Simulation summary

Within DFT (r2SCAN), BiCl2F (P21/m) is found to have an ε_∞ of 4.61.

CdGeP2S6 (P3) was studied in r2SCAN+D4, where its theoretical density equals 3.30 g/cm³.

Within DFT (r2SCAN), Ti3N2H (P-3m1) is found to have a theoretical density of 5.10 g/cm³, an E_coh per atom of 5.80 eV per atom and a D(E_F) of 0.61 per eV per atom.

AgAuS (Fd-3m) was studied in r2SCAN+rVV10, where its theoretical band gap E_g equals 2.00 eV.

Within DFT (r2SCAN), RbAgO (I4/mmm) is found to have a volume of 24.4 Å^3/atom. In experiments on RbAgO (I4/mmm), the volume is 23.74 Å³/atom (diffraction).

Hf2SnGeTe6 (Cm) was studied in r2SCAN+rVV10, where its formation energy from the elements equals -0.63 eV per atom.

Li5NCl2 (R-3m) was studied in r2SCAN+rVV10, where its theoretical density equals 1.86 g/cm³, its signed distance to the hull of all other phases (positive above) equals 0 meV per atom and its E_coh per atom equals 3.25 eV per atom.

Within DFT (r2SCAN), chalcopyrite BeSiP2 is found to have a net magnetization of 0.00 μ_B/atom.

KMgP (P4/nmm) was studied in hybrid DFT (HSE06), where its theoretical E_g (direct) equals 2.65 eV.

SrRh2BP (P4/nmm) was studied in DFT (r2SCAN), where its theoretical density equals 6.53 g/cm³, its signed distance to the hull of all other phases (positive above) equals 26 meV per atom, its E_coh per atom equals 5.29 eV per atom and its D(E_F) equals 0.47 per eV per atom.

Within r2SCAN+U, Li3MnO3F (Pmmm) is found to have a theoretical E_g (direct) of 1.55 eV.

Within hybrid DFT (HSE06), Sr2Ca2SnS5 (C2/m) is found to have a theoretical E_g (direct) of 2.20 eV.

ZrNi2Al5 (I4/mmm) was studied in DFT (r2SCAN), where its volume equals 14.5 Å^3/atom.

Within DFT (r2SCAN), potassium palladium(II) chloride (P4/mmm) (remark: without LO-TO splitting) is found to have a highest phonon wavenumber at q = 0 (without LO–TO splitting) of 322 cm^-1. As measured, it has a highest zone-centre phonon of 332 cm⁻¹ (powder, far-infrared spectrum).

W2Re5SiB2 (P4/mbm) was studied in DFT (r2SCAN), where its net magnetization equals 0.00 μ_B/atom.

Na4CuAgAs2 (Pmma) was studied in r2SCAN+rVV10, where its volume equals 21.4 Å^3/atom.